DFT results

formula & space group & system & functional & volume [Å3/atom] & measured \\
\hline
Ge$_{2}$Sb$_{2}$S$_{2}$Te$_{3}$ & #8 & pressure: 2 GPa & r²SCAN & 27.8 & - \\
Li2Br3 & R-3c & at 2 GPa & PET-OMat-S (machine-learned potential) & 22.1 & - \\
YSc4N5 & I4/mmm & - & GGA-PBEsol & 11.8 & - \\
A15 Ta3Au & Pm-3n & +3% biaxial strain in the (110) plane & EAM (force field) & 19.3 & unstrained Ta3Au (Pm-3n): volume 17.78 Å³/atom (diffraction) \\